Compound; Symmetry; System; experimental value; Functional; Remark; Result
orthorhombic PdPt3Si4Ti2Zr2; Fmm2, no. 42; -; -; r²SCAN; -; "hole effective mass (harmonic mean over directions) 0.605 m₀; Γ-point frequency of the computational cell's topmost phonon branch 350.2 cm-1; ΔH_mix relative to ZrTiPt2Si2 (P-4m2) and ZrTiPd2Si2 (P-4m2) 0.444 meV per atom"
orthorhombic BaGeMg2SiSr; Imm2, no. 44; -; -; GGA-PBEsol; -; "polycrystalline P-wave velocity 4.455 km s⁻¹; polycrystalline shear wave velocity 2.680 km s⁻¹; Debye temperature from elastic wave velocities 295.8 K"
monoclinic AgAl2IO3; Cm, no. 8; -; -; SevenNet-0 (machine-learned potential); doubtful: it relaxed to a cell whose proportions differ from the given one's by over 8%; ΔEf -1.92 eV/atom
monoclinic Cu2Lu2STe3; C2, no. 5; -; -; HSE06; -; ΔEf -1.10 eV/atom
Li3InMn4Sn4; I4mm; -; -; HSE12s; -; atomic volume 22.8 Å^3/atom
trigonal Cu2Mg3; P-3m1, no. 164; -; -; HSEsol+SOC; -; computed E_gap 0.00 eV
monoclinic S2Se4TiZr2; C2/m, no. 12; -; -; r²SCAN+D3(BJ); without LO-TO splitting; highest optical phonon frequency at Γ 317 cm-1
monoclinic O6SrV2; C2/m, no. 12; +0.8% equibiaxial strain in (010); unstrained O6SrV2 (Pnma): volume = 12.49 Å³/atom (diffraction); r²SCAN; -; atomic volume 13.3 Å^3/atom
cubic InPdRhY; F-43m, no. 216; -; -; GGA-PBEsol; -; computed E_gap 0.00 eV
trigonal LaMnO6Sb; P312, no. 149; -; -; B3PW91; -; largest on-site spin moment 2.887 μ_B
rhombohedral MgS4Sc2; R3m, no. 160; -; MgS4Sc2 (Fd-3m): volume = 21.43 Å³/atom (diffraction); GGA-PBEsol; -; atomic volume 22.2 Å^3/atom
SrCo2In2; I4/mmm; -; -; HSE06; -; minimum optical phonon frequency ω_min at the Γ point (imaginary modes negative) 68.13 cm-1